At the HSE level, Ti2NaKO5 (Cmme) shows a calculated minimum direct band gap of 4.81 eV. As measured, PbBiO2Cl (Cmcm) has an optical gap of 2.45 eV (at an unstated temperature, by diffuse reflectance, on a powder) and a density of 8.16 g/cm³ (perite). At the HSE level, PbBiO2Cl (Cmcm) shows a calculated minimum direct band gap of 3.17 eV, a mass density of 8.08 g/cm³ and an E_hull (compound itself excluded from the hull) of -51 meV/atom. Experimentally, BaF2 (Fm-3m) has a smallest direct gap of 11.0 eV (far-UV reflectance). According to HSE, orthorhombic barium fluoride (Pnma) has a calculated minimum direct band gap of 9.14 eV. According to HSE, KLiMgSi (F-43m) has a calculated minimum direct band gap of 1.35 eV. At the HSE level, ScLiK2Sb2 (P-4m2) shows a calculated minimum direct band gap of 2.22 eV. At the HSE level, Li2CaSiS4 (I-42m) shows a calculated minimum direct band gap of 3.70 eV. At the r²SCAN level, quadruple perovskite Mn4Cu3CaO12 shows a calculated minimum direct band gap of 0.88 eV. According to r2SCAN+rVV10, Li2PbCl6 (P-31c) has a calculated minimum direct band gap of 1.83 eV.